First-principles data

Formula & Symmetry & System & Theory & Result & measured \\
\hline
Hg3Se2Cl2 & I213 & - & r2SCAN+rVV10 & net magnetic moment μ 0.00 μ_B/atom & - \\
CrB-type NiB & - & temperature: 1600 & PET-MAD & spread in axial thermal expansivity (largest minus smallest) from 300 to 1600 K, by molecular dynamics with a foundation-model potential 0.4 ×10⁻⁶ K⁻¹ & - \\
Cu15Be & Im-3m & - & DFT (r2SCAN) & net magnetic moment μ 0.00 μ_B/atom & - \\
NaHoCl4 & P-1 & (011) face & r2SCAN+rVV10 & surface energy σ 0.26 J m-2 & - \\
Sc5Co & Cmcm & (021) face & DFT (r2SCAN) & surface energy σ 1.20 J m-2 & - \\
Fe6Al2B & P-62m & - & DFT (r2SCAN) & density ρ 6.40 g/cm3; energy above the convex hull of competing phases 64 meV atom⁻¹; E_coh 4.76 eV per atom; electronic DOS g(EF) 0.60 per eV per atom & - \\
MoMnAs2 & P21/m & - & DFT (r2SCAN) & shear modulus G 68 GPa; elastic modulus (E) 168 GPa & - \\
Al2TiN3 & P-3m1 & (01-12) surface & DFT (r2SCAN) & WF 2.71 eV & - \\
SrRhGe2 & Cmcm & - & DFT (r2SCAN) & net magnetic moment μ 0.00 μ_B/atom & - \\
Ca5P8 & C2/m & - & DFT (r2SCAN) & net magnetic moment μ 0.00 μ_B/atom & - \\
LaNi2H6 & P6/mmm & - & DFT (r2SCAN) & density ρ 5.79 g/cm3; energy above the convex hull of competing phases -91 meV atom⁻¹; E_coh 3.49 eV per atom; electronic DOS g(EF) 0.09 per eV per atom & - \\
CuMn2(PO4)2 & P21/c & - & r2SCAN+U & bulk modulus 85 GPa & - \\
CoZn & P4/mmm & - & DFT (r2SCAN) & largest atomic magnetic moment 1.82 μ_B; saturation magnetization 0.00 T; spin polarization ratio at the Fermi energy (absolute value) 0.00 %; FM stabilisation energy against the most favourable competing order -34 meV per magnetic atom & - \\
CsSnSeS2 & P-1 & - & G0W0 with spin-orbit coupling & calculated bandgap 2.90 eV & - \\
(HI)(I2) & P-1 & - & r2SCAN+rVV10 & density ρ 4.57 g/cm3; E_coh 1.64 eV per atom & - \\
Gd2O3 & Ia-3 & - & hybrid DFT (HSE06) & calculated Eg^dir 5.18 eV & Gd2O3 (C2/m): optical gap 5.1 eV (roughly, at an unstated temperature, by electron energy-loss spectroscopy, on a thinned polycrystal) \\
MnGaGe & P4/nmm & (112) face & DFT (r2SCAN) & surface energy σ 1.06 J m-2 & - \\
Al3O3N & R-3m & - & hybrid DFT (HSE06) & calculated bandgap 5.86 eV & - \\
Zr3SiO & Cmcm & - & DFT (r2SCAN) & calculated bandgap 0.00 eV & - \\
TbRh2Ge2 & I4/mmm & (103) face & DFT (r2SCAN) & WF 4.34 eV & - \\
Ti4In2C & Pnnm & - & DFT (r2SCAN) & heat of formation -0.43 eV per atom & - \\
ZrSi2-type HfGe2 & - & - & DFT (r2SCAN) & bulk modulus 122 GPa & - \\
Hg2P2O7·2H2O & P-1 & - & the RPA on the volume (on r2SCAN's orbitals) & volume in the random-phase approximation 11.11 Å^3/atom & volume 11.19 Å³/atom (diffraction) \\
Zr2CuGeSi3 & Cmcm & (171) face & DFT (r2SCAN) & WF 4.38 eV & - \\
Zr6PtSb2 & P-62m & - & DFT (r2SCAN) & heat of formation -0.82 eV per atom & - \\
AgMg2GaTe4 & I-42m & - & DFT (r2SCAN) & shear modulus G 15 GPa; elastic modulus (E) 40 GPa & - \\
MnFe7 & I4/mmm & (314) face & DFT (r2SCAN) & WF 4.05 eV & - \\
Cs4InI5 & I4 & - & r2SCAN+rVV10 & net magnetic moment μ 0.00 μ_B/atom & - \\
CaCo2O4 & I41/a & - & r2SCAN+U & largest atomic magnetic moment 1.79 μ_B; saturation magnetization 0.00 T; FM stabilisation energy against the most favourable competing order -31 meV per magnetic atom & - \\
Dy2Al3Si2 & C2/m & - & DFT (r2SCAN) & density ρ 5.81 g/cm3; energy above the convex hull of competing phases -11 meV atom⁻¹; electronic DOS g(EF) 0.27 per eV per atom & - \\
TaRu2 & Pnma & - & DFT (r2SCAN) & calculated bandgap 0.00 eV & - \\
HfWTc2 & Fm-3m & - & r2SCAN+DMFT at 600 K with a fixed double counting & smaller of the magnetic-ion shares of the valence and conduction band edge states in DMFT, taken as 0 when no gap exists or a wide band sets it 0.00 % & - \\